{"compound": "cuprite Cu₂O", "system": "+2.4% biaxial strain in the (001) plane", "method": "RPBE", "remark": "without LO-TO splitting", "highest optical phonon frequency at Γ [cm-1]": 583, "experimental value": "unstrained Cu2O (cuprite, Pn-3m): highest zone-centre phonon 605 cm⁻¹ (single crystal, infrared reflectance with Kramers-Kronig transformation)"}
{"compound": "MgCdZn₂Se₄", "space_group": "P3m1", "method": "MACE-MPA-0 (machine-learned potential)", "remark": "without LO-TO splitting", "highest optical phonon frequency at Γ [cm-1]": 293}
{"compound": "rock-salt ScN", "space_group": "Fm-3m", "method": "DFT-PBEsol", "remark": "without LO-TO splitting", "highest optical phonon frequency at Γ [cm-1]": 304, "experimental value": "ScN (Fm-3m): highest zone-centre phonon 340.7 cm⁻¹ (film, spectroscopic ellipsometry)"}
{"compound": "rhombohedral LaGaO₃", "space_group": "R3̄c", "method": "SevenNet-0 (machine-learned potential)", "remark": "without LO-TO splitting", "highest optical phonon frequency at Γ [cm-1]": 653}
{"compound": "MnFeCo₃Ni₃", "space_group": "P4mm", "method": "PET-OMat-S (machine-learned potential)", "remark": "without LO-TO splitting", "highest optical phonon frequency at Γ [cm-1]": 282}
{"compound": "B₂NP", "space_group": "R3m", "system": "+2.4% uniaxial strain along [0001], other dimensions held", "method": "DFT-PBEsol", "remark": "without LO-TO splitting", "highest optical phonon frequency at Γ [cm-1]": 929}
{"compound": "Zn₃SeTe₂", "space_group": "Imm2", "method": "PET-OMat-S (machine-learned potential)", "remark": "without LO-TO splitting", "highest optical phonon frequency at Γ [cm-1]": 197}
{"compound": "ZnAl", "space_group": "R3̄m", "system": "+1% biaxial strain in the (0001) plane", "method": "PBE+D3", "remark": "without LO-TO splitting", "highest optical phonon frequency at Γ [cm-1]": 297}
{"compound": "CuO", "space_group": "P4₂/mmc", "system": "-2% uniaxial strain along [110]", "method": "DFT-PBE", "remark": "without LO-TO splitting", "highest optical phonon frequency at Γ [cm-1]": 516, "experimental value": "unstrained CuO (monoclinic (tenorite), C2/c): highest zone-centre phonon 625 cm⁻¹ (powder, 300 K, Raman spectroscopy)"}
{"compound": "InAlN₂", "space_group": "P3m1", "method": "DFT-PBEsol", "remark": "without LO-TO splitting", "highest optical phonon frequency at Γ [cm-1]": 707}
{"compound": "wurtzite CdS", "system": "+0.8% biaxial strain in the (0001) plane", "method": "DFT-PBE", "remark": "without LO-TO splitting", "highest optical phonon frequency at Γ [cm-1]": 278, "experimental value": "CdS (F-43m): highest zone-centre phonon 246 cm⁻¹ (film, 4.1 nm, 100 K, in situ resonant Raman)"}
{"compound": "ZrSiC₂", "space_group": "P3m1", "method": "DFT-PBEsol", "remark": "without LO-TO splitting", "highest optical phonon frequency at Γ [cm-1]": 765}
{"compound": "MgZnSbI", "space_group": "P3m1", "method": "SevenNet-0 (machine-learned potential)", "remark": "doubtful: it relaxed to a cell whose proportions differ from the given one's by over 8%; without LO-TO splitting", "highest optical phonon frequency at Γ [cm-1]": 251}
{"compound": "SrCaO₂", "space_group": "Pnma", "method": "rigid-ion Morse (force field)", "remark": "without LO-TO splitting", "highest optical phonon frequency at Γ [cm-1]": 637}
{"compound": "SnSi₃C₄", "space_group": "Amm2", "system": "+1.6% uniaxial strain along [100], other dimensions held", "method": "DFT-PBEsol", "remark": "without LO-TO splitting", "highest optical phonon frequency at Γ [cm-1]": 826}
{"compound": "PbSnS2", "space_group": "Pmm2", "method": "DFT-r2SCAN", "remark": "without LO-TO splitting", "highest optical phonon frequency at Γ [cm-1]": 159}
{"compound": "ZrSi", "space_group": "Cmmm", "method": "DFT-r2SCAN", "remark": "without LO-TO splitting", "highest optical phonon frequency at Γ [cm-1]": 322}
{"compound": "SiSn", "space_group": "Pmma", "system": "+1.5% biaxial strain in the (001) plane", "method": "DFT-PBE", "remark": "without LO-TO splitting", "highest optical phonon frequency at Γ [cm-1]": 374}
{"compound": "zinc-blende SiGe", "space_group": "F4̄3m", "method": "Tersoff (force field)", "remark": "without LO-TO splitting", "highest optical phonon frequency at Γ [cm-1]": 447, "experimental value": "Si0.5Ge0.5 (diamond-type random alloy, Fd-3m): highest zone-centre phonon 490 cm⁻¹ (film, 300 K, Raman scattering)"}
{"compound": "Ga₂O₃", "space_group": "R3m", "system": "on the lattice of Al2O3", "method": "DFT-PBE", "remark": "without LO-TO splitting", "highest optical phonon frequency at Γ [cm-1]": 840, "experimental value": "Ga2O3 (C2/m): highest zone-centre phonon 767 cm⁻¹ (at room temperature, by Raman scattering, on a single crystal)"}
{"compound": "rock-salt AlN", "method": "DFT-PBE", "remark": "without LO-TO splitting", "highest optical phonon frequency at Γ [cm-1]": 442, "experimental value": "AlN (F-43m): highest zone-centre phonon 646 cm⁻¹ (film, infrared spectroscopic ellipsometry)"}
{"compound": "Al₃InP₄", "space_group": "P4̄3m", "method": "GFN1-xTB (tight binding)", "remark": "without LO-TO splitting", "highest optical phonon frequency at Γ [cm-1]": 360}
{"compound": "rock-salt VC", "space_group": "Fm3̄m", "method": "DFT-PBEsol", "remark": "without LO-TO splitting", "highest optical phonon frequency at Γ [cm-1]": 573}
{"compound": "Li₂InAl", "space_group": "Fm3̄m", "system": "on the lattice of Li2AgAl", "method": "DFT-PBEsol", "remark": "without LO-TO splitting", "highest optical phonon frequency at Γ [cm-1]": 416}